formula & space group & case & method & remark & result & lab value \\
\hline
Cs$_2$KCoC$_6$N$_6$ & Fm$\bar{3}$m & - & DFT-PBEsol & without LO-TO splitting & highest optical phonon frequency at Γ 2202 cm-1 & - \\
Sr$_2$CdO$_2$I$_2$ & C2/m & - & DFT (LDA) & - & CBM effective mass 0.31 m_e & - \\
Th$_2$NAsO & P3m1 & - & r2SCAN+rVV10 & - & V/N 19.8 Å^3/atom & - \\
Ta$_3$PbC & Cmcm & - & r2SCAN+rVV10+SOC & - & V/N 16.7 Å^3/atom & - \\
MnFePtNi5 & Amm2 & on the lattice of MnFeCoNi5 & HSEsol & - & net magnetic moment μ 1.43 μ_B/atom & - \\
rock-salt YAs & Fm$\bar{3}$m & - & DFT-HSE06 & - & V/N 24.5 Å^3/atom & volume 24.21 Å³/atom (diffraction) \\
CO$_2$ & P4$_2$/mnm & initial structure: P42/mnm & rVV10 & - & relative energy E$_{rel}$ (reference: Pa$\bar{3}$ structure) 7.15 meV per atom & - \\
WMoO$_6$ & R3m & under biaxial strain of -1.5% in the (0001) plane, other dimensions fixed & DFT-PBEsol & - & energy relative to the unstrained structure 7.250 meV per atom; half-trace of the in-plane stress tensor (compression negative) -5.466 GPa & - \\
NaSnBi & P6$_3$mc & - & PET-MAD-S 1.6 (machine-learned potential) & - & enthalpy of formation -0.24 eV atom⁻¹ & - \\
WO$_3$ & P$\bar{4}$2$_1$m & - & LAK & - & calculated smallest direct gap 1.746 eV & WO3 (P21/c): smallest direct gap 3.5 eV (direct optical gap, photoelectrochemical) \\
YHfN$_2$ & R$\bar{3}$m & - & PET-OMat-S (machine-learned potential) & - & B$_0$ 202 GPa & - \\
Y$_3$CoAl$_3$Si$_2$ & P$\bar{6}$2m & shear strain of +4.5% between the [0001] and [1$\bar{1}$00] directions & DFT-PBEsol & - & calculated band gap 0.00 eV & - \\
FeNi2Ga & P4/mmm & - & DFT-r2SCAN & doubtful & V/N 11.7 Å^3/atom & - \\
Tl2AgSb & Amm2 & - & MS-PBEl & doubtful: it includes the strain energy of another functional's geometry & enthalpy of formation 0.07 eV atom⁻¹ & - \\
GeHgS$_2$ & P3m1 & - & DFT-PBEsol & - & enthalpy of formation -0.17 eV atom⁻¹ & - \\
NbPd$_3$Zn$_2$ & P4/mmm & - & PET-OMat-S (machine-learned potential) & - & V/N 15.1 Å^3/atom & - \\